Computed values

| Formula | Symmetry | System | Functional | Result | expt. |
|---|---|---|---|---|---|
| ZnBaTe2O7 | Ama2 | biaxial ε∥ = -1%, (001) plane | DFT (PBEsol) | volume 14 Å³ per atom | unstrained ZnBaTe2O7 (Ama2): volume = 14.12 Å³/atom (296 K, diffraction) |
| BeZn<sub>5</sub>S<sub>6</sub> | P3m1 | - | DFT (r2SCAN) | hole mass (harmonic mean over directions) 0.529 m_e | - |
| In<sub>3</sub>GaTeSe<sub>3</sub> | Pm | - | PET-MAD-S 1.6 (machine-learned potential) | elastic Debye temperature 189.4 K | - |
| H2AlCl5 | P1, No. 1 | - | HSE06+D3 | calculated smallest direct gap 6.904 eV | - |